formula	symmetry	case	theory	remark	theoretical bandgap energy [eV]	measured
ordered Si0.5Ge0.5	No. 8	(001)-plane biaxial strain: +3%, cell clamped out of plane	GGA-PBE	doubtful: the gap is so narrow that the bands may be crossed or inverted	0.14	Si0.5Ge0.5 (alloy, amorphous): optical gap 1.45 eV (film, hydrogenated a-Si,Ge:H, about 50 at.% Ge, glow discharge, Tauc plot)
ordered Sn0.5Ge0.5Se	No. 31	-	DFT-LDA	-	0.39	-
CsKTeCl6	No. 216	+1.5% equibiaxial strain in (111)	HSE	-	3.53	-
MnZn2O3 (manganese zinc oxide)	No. 8	-	DFT-LDA	-	0.00	-
Ca3Mn2O8 (calcium manganese oxide)	No. 166	-	SCAN	-	1.68	-
HfWO5	Pmn21	+1% biaxial strain in the (010) plane	GGA-PBE	-	0.59	-
CoAsP	No. 4	-3.6% equibiaxial strain in (001)	GW (G0W0 from PBE)	-	0.76	-
InGa4AlN6 (indium gallium aluminum nitride)	No. 156	under uniaxial strain of -3% in the [0001] direction	PBE0@PBE	-	3.13	-
WPCl	-	sheet	HSE	-	1.59	-
cubic ZrO2	Fm-3m	at 3 GPa	GGA-PBE	-	3.34	ZrO2 (cubic fluorite, Fm-3m) at ambient pressure: band gap 5.8 eV (indirect)
GaPN2O	Cm	-3% biaxial strain in the (001) plane	HSE06@PBE	-	5.66	-
wurtzite CdO	-	-	HSEsol	-	0.97	CdO (phase not stated): band gap 0.84 eV (100 K, indirect, thermoreflectance)
ordered Ga0.5Al0.5N	No. 156	under uniaxial strain of +2% in the [1-100] direction	GGA-PBE	-	2.47	-
NiAuSn8 intermetallic	No. 21	under uniaxial strain of +1.5% in the [001] direction	vdW-DF2	-	0.00	-
GeHfO4	No. 186	-	GW (G0W0 from PBE)	-	6.93	-
Ta2VN3 (tantalum vanadium nitride)	No. 174	-	r²SCAN+rVV10	-	0.00	-
LiAg3O2 (lithium silver oxide)	No. 224	-	r²SCAN	-	0.00	-
In4SbAlN6	P3m1	on the lattice of In4GaAlN6	HSE	-	0.00	-
Al3Sb2P	No. 36	-	HSE06@PBE	-	1.87	-
GeSi2N4	No. 6	-2.4% equibiaxial strain in (100)	GFN1-xTB (tight binding)	-	4.03	-
ordered AlP0.5As0.5	No. 31	+1.6% equibiaxial strain in (001)	HSE	-	2.30	-
TiVWN3	P3m1	-	GGA-PBE	-	0.00	-
MgSiN2	No. 156	-	GW (G0W0 from PBE)	-	2.94	MgSiN2 (wurtzite-type superstructure, orthorhombic, Pna21): band gap 5.6 eV (powder, X-ray absorption and emission spectroscopy)
ordered SnS0.375Se0.375Te0.25	No. 6	under uniaxial strain of +1.5% in the [100] direction	HSE06@PBE	doubtful: the k-points may have missed a band edge, or a crossing of bands	0.73	-